Computed values

[PBEsol on HSE06 bands + spin-orbit coupling] ordered CdS₀.₅Te₀.₅ (No. 115), (001)-plane biaxial strain: +1.5%: electron mobility averaged over all directions at 300 K = 662.9 cm²/(V s), electron mobility μn (avg. in strained plane, T = 300 K) = 658.5 cm²/(V s), electron drift mobility at 300 K, perpendicular to the strain plane = 671.7 cm²/(V s), directionally averaged hole mobility at 300 K = 89.23 cm²/(V s), ⟨μh⟩ in the strained plane (300 K) = 109.7 cm²/(V s), μp normal to the strained plane at 300 K = 48.34 cm²/(V s)
[PBEsol] AlBAs₂ (No. 115), (001)-plane biaxial strain: -1%: electron effective mass = 0.43 m₀
[PET-OMat-S (machine-learned potential)] Ca2PI (R-3m), at 2 GPa: direction-averaged lattice contribution to the thermal conductivity at 300 K = 3.290 W/mK, basal-plane (⊥ c) lattice thermal conductivity at T = 300 K = 3.730 W/mK, lattice thermal conductivity κL along c at 300 K = 2.410 W/mK, orientation-averaged phonon thermal conductivity at 300 K for isotopically pure material = 3.305 W/mK
[PBEsol] ordered Mg₀.₅Zn₀.₅O (No. 156), (0001)-plane biaxial strain: -2%: polycrystalline transverse sound velocity = 3.084 km/s, θD from elastic constants = 457.1 K
[LDA] lanthanum iodide LaI (No. 194): near-Fermi-level density of states (DOS, window half-width ≈ 0.2 eV) = 0.546 states/eV per atom, ⟨vF⟩ = 3.996 10⁵ m/s
[PBE] alpha-Sn (No. 227): mean atomic volume = 36.8 Å3/atom; vs expt.: volume = 34.19 Å³/atom (diffraction)
[PBEsol] alpha-GeTe (R3m), -3% uniaxial strain along [1-100]: bulk modulus K = 44 GPa; vs expt.: unstrained GeTe (R3m): bulk modulus = 49.9 GPa
[PBEsol] Na₂In₂SeS₃ (No. 8): mass density = 4.356 g/cc, average nearest-neighbour interatomic distance = 2.703 Å, unit-cell parameter a = 13.61 Å, b-axis lattice constant = 3.845 Å, unit cell dimension c = 6.657 Å, cell angle beta (conventional cell) = 99.38 deg
[PBEsol] rock-salt LiBr: G_VRH = 19.13 GPa, E_VRH = 47.04 GPa, C11 = 52.97 GPa, C12 = 17.00 GPa, C44 = 19.94 GPa, highest Γ-point phonon frequency of the simulation cell = 205.9 cm^-1; vs expt.: shear modulus = 14.7 GPa (rock salt, 300 K, Hill average of single-crystal elastic constants, ultrasonic pulse), Young's modulus = 37.67 GPa (NaCl structure, polycrystal, 298 K, Voigt-Reuss-Hill average of single-crystal constants, from single-crystal elastic constants), C11 = 39.4 GPa (single crystal, 298 K), C12 = 18.8 GPa (rock salt, single crystal), C44 = 19.1 GPa (rock salt, single crystal)
[PBEsol] potassium mercury oxide K₂HgO₂ (No. 139) (remark: doubtful): electron effective mass = 1.04 m₀
[MS2] ordered Ge₀.₇₅Si₀.₂₅ (No. 115): mean atomic volume = 22.1 Å3/atom
[PET-OMAD-S (machine-learned potential)] GaAlN2 (P-4m2): bulk modulus K = 187 GPa
[PBEsol] hexagonal close-packed Mg, under an applied pressure of 2 GPa: electrical resistivity at 300 K = 3.4 μΩ·cm; vs expt.: Mg (P63/mmc) at ambient pressure: resistivity = 4.46 μΩ cm (298 K, 99.80% pure)
[PET-OMat-S (machine-learned potential)] tungsten molybdenum carbide WMoC (No. 109): mean atomic volume = 12.6 Å3/atom
[PET-OMat-S (machine-learned potential)] hexagonal Li3P (P63/mmc), +2% biaxial strain in the (0001) plane: mean atomic volume = 15.2 Å3/atom; vs expt.: unstrained Li3P (P63/mmc): volume = 14.63 Å³/atom (167 K, diffraction)
[LAK] gallium phosphide GaP: calculated minimum direct band gap = 2.584 eV; vs expt.: smallest direct gap = 2.78 eV (E0 end point of the alloy series)